Calculated properties

## trigonal CN$_3$Ta$_2$W$_2$ (space group P3m1, trigonal)
MACE-MPA-0 (machine-learned potential) results
E$_{form}$: -0.52 eV atom⁻¹

## orthorhombic B$_2$Re (space group Pmmn, orthorhombic)
r2SCAN meta-GGA results
E$_{form}$: -0.36 eV atom⁻¹

## TaC (space group P63/mmc), started as wurtzite
r2SCAN+rVV10 results
E$_{form}$: -0.57 eV atom⁻¹
experiment: TaC (Fm-3m): formation enthalpy = -35 kcal/mol (298 K)

## monoclinic Al$_2$InN$_4$Sc (space group Pm, monoclinic)
DFT (PBEsol) results
E$_{form}$: -1.10 eV atom⁻¹

## rhombohedral AsS$_3$Tl$_3$ (space group R3m, rhombohedral)
MACE-MPA-0 (machine-learned potential) results
E$_{form}$: -0.32 eV atom⁻¹

## rhombohedral C$_2$CaCdO$_6$ (space group R$\bar{3}$, rhombohedral)
WC results
remark: doubtful: it includes the strain energy of another functional's geometry
E$_{form}$: -1.83 eV atom⁻¹

## orthorhombic CGe$_2$O$_6$ (space group C222, orthorhombic)
r2SCAN meta-GGA results
E$_{form}$: -1.35 eV atom⁻¹

## cubic Mn$_2$O$_4$Si (space group Fd$\bar{3}$m, cubic)
rSCAN results
remark: not the ground state; doubtful: it includes the strain energy of another functional's geometry
E$_{form}$: -2.39 eV atom⁻¹
experiment: Mn2O4Si (Pnma): formation enthalpy = -1730.5 kJ/mol, or -2.5622 eV/atom (298 K)

## Cd6SSe4Te (space group P3m1)
AM05 results
remark: doubtful: it includes the strain energy of another functional's geometry
E$_{form}$: -0.53 eV atom⁻¹

## orthorhombic Ga$_2$NP (space group Pmc2$_1$, orthorhombic)
DFT (PBE) results
E$_{form}$: -0.28 eV atom⁻¹

## monoclinic Al$_3$As$_2$Ga$_3$N$_4$ (space group Cm, monoclinic)
PET-OMat-S (machine-learned potential) results
E$_{form}$: -0.47 eV atom⁻¹

## hexagonal Au$_2$In (space group P6$_3$/mmc, hexagonal)
DFT (PBEsol) results
E$_{form}$: -0.13 eV atom⁻¹

## hexagonal CuGaO$_2$ (space group P$\bar{6}$m2, hexagonal)
MACE-MPA-0 (machine-learned potential) results
E$_{form}$: -1.05 eV atom⁻¹

## monoclinic Al$_4$CaSi$_4$Sr (space group P2/m, monoclinic)
MACE-MPA-0 (machine-learned potential) results
E$_{form}$: -0.30 eV atom⁻¹

## hexagonal N$_2$VZr (space group P$\bar{6}$m2, hexagonal)
DFT (PBE) results
E$_{form}$: -1.23 eV atom⁻¹

## monoclinic Ge$_2$O$_{14}$Sr$_8$V (space group C2, monoclinic)
PBE+U results
E$_{form}$: -2.95 eV atom⁻¹

## orthorhombic IrNiSi$_2$ (space group Pmm2, orthorhombic)
DFT (PBEsol) results
E$_{form}$: -0.59 eV atom⁻¹

## monoclinic P$_4$Ru
DFT (PBE) results
E$_{form}$: -0.45 eV atom⁻¹

## CrFeCo2P2 (space group P-62m)
DFT (PBE) results
E$_{form}$: -0.53 eV atom⁻¹

## orthorhombic Hg$_2$PbS$_4$Sn (space group Cmmm, orthorhombic)
r2SCAN meta-GGA results
E$_{form}$: -0.32 eV atom⁻¹

## RhGe (space group F-43m)
PET-OMat-S (machine-learned potential) results
E$_{form}$: -0.01 eV atom⁻¹
experiment: RhGe (Pnma): formation enthalpy = -113.8 kJ/mol (direct synthesis calorimetry)

## monoclinic NbTa (space group P2$_1$/m, monoclinic)
vdW-DF results
E$_{form}$: 0.00 eV atom⁻¹

## PtSSe, sheet
revTPSS results
E$_{form}$: -0.30 eV atom⁻¹

## orthorhombic Cu$_2$Se (space group Cmcm, orthorhombic)
SevenNet-l3i5 (machine-learned potential) results
E$_{form}$: -0.04 eV atom⁻¹
experiment: Cu2Se (α): formation enthalpy = -59.3 kJ/mol (298.15 K, direct synthesis calorimetry)